First-principles data

Within HSE06 hybrid DFT, RbSn3Sb3 (space group Cmc21) is found to have a volume of 38 Å³/atom.

Within r2SCAN meta-GGA, Zr₁₄Al₃Ca₂N₁₉ (space group R3m) is found to have a volume of 12 Å³/atom.

ZnGa2SnP4 (space group I-4) was studied in r2SCAN meta-GGA, where its volume equals 21 Å³/atom.

Within DFT (PBEsol), MgSi₁₁C₁₁ (space group P3m1) is found to have a volume of 11 Å³/atom.

Within DFT (PBEsol), Hf₅GaN₈ (space group F-43m) is found to have a volume of 13 Å³/atom.

ordered Mg₀.₅Cd₀.₅Sn₀.₅Ge₀.₅P₂ (space group I-4) was studied in HSE06 hybrid DFT, where its volume equals 24 Å³/atom.

PaGeTe (space group P4/nmm) was studied in r2SCAN+D4, where its volume equals 25 Å³/atom.

Within r2SCAN+rVV10, LiAsSe2 (space group Pm) is found to have a volume of 22 Å³/atom. Measurements on LiAsSe2 (Cc) find a volume of 21.74 Å³/atom (100 K, diffraction).

Within r2SCAN+rVV10, CsHgBr3 (space group Pm-3m) is found to have a volume of 34 Å³/atom. As measured, it has a volume of 38.42 Å³/atom (diffraction).

Within r2SCAN meta-GGA, Hf₃SiO₈ (space group C2) is found to have a volume of 11 Å³/atom.

Within r2SCAN meta-GGA, PtCo₂Cs₂Te₆ (space group P2₁/c) is found to have a volume of 32 Å³/atom.

Within r2SCAN+rVV10, NbTi₂O (space group Cmmm) is found to have a volume of 14 Å³/atom.

YB (space group R-3m) was studied in r2SCAN+D4, where its volume equals 17 Å³/atom.

PdOsZrHfSb₂ (space group R3m) was studied in DFT (PBEsol), where its volume equals 21 Å³/atom.

pyrite-type SnO₂ (space group Pa-3) was studied in r2SCAN+rVV10, where its volume equals 11 Å³/atom. Experiment gives SnO2 (P42/mnm) a volume of 11.92 Å³/atom (diffraction).

Sn₃Lu (space group Cmcm) was studied in r2SCAN meta-GGA, where its volume equals 26 Å³/atom.

Within DFT (PBEsol), HfTa3V6Si2 (space group P3m1) is found to have a volume of 15 Å³/atom.

Ti3N5 (space group I4/m) was studied in r2SCAN meta-GGA, where its volume equals 11 Å³/atom.

Within r2SCAN+rVV10, BeHgTe₂ (space group I-42d) is found to have a volume of 28 Å³/atom.

Sc₃LuLi₄C₂O₄ (space group R3m) was studied in r2SCAN meta-GGA, where its volume equals 11 Å³/atom.

Within r2SCAN meta-GGA, Cs2SnP2 (space group Ibam) is found to have a volume of 38 Å³/atom.

Within r2SCAN+U, GaFeBP₃O₁₂ (space group P6₃) is found to have a volume of 11 Å³/atom.

VTi₃B₄CO (space group R3m) was studied in r2SCAN meta-GGA, where its volume equals 9 Å³/atom.

YTb₄N₃ (space group R-3m) was studied in r2SCAN meta-GGA, where its volume equals 20 Å³/atom.

Within r2SCAN+U, Cu₃TlO₂ (space group F-43m) is found to have a volume of 18 Å³/atom.

NiAs-type BiPt was studied in r2SCAN+rVV10, where its volume equals 23 Å³/atom. Experiment gives it a volume of 22.13 Å³/atom (diffraction).

K₃O (space group P6₃/mcm) was studied in r2SCAN+rVV10, where its volume equals 46 Å³/atom.

Sc₄Ge₂O₄Te (space group C2/c) was studied in r2SCAN meta-GGA, where its volume equals 16 Å³/atom.

V₂PdBaNa₂O₈ (space group P-1) was studied in r2SCAN+rVV10, where its volume equals 14 Å³/atom.

NF₃ (space group P2₁3) was studied in r2SCAN+rVV10, where its volume equals 14 Å³/atom.

Within r2SCAN+rVV10, SnOsRuZr (space group F-43m) is found to have a volume of 17 Å³/atom.

Within r2SCAN+rVV10, Hg3Mo8Se16 (space group P-3m1) is found to have a volume of 22 Å³/atom.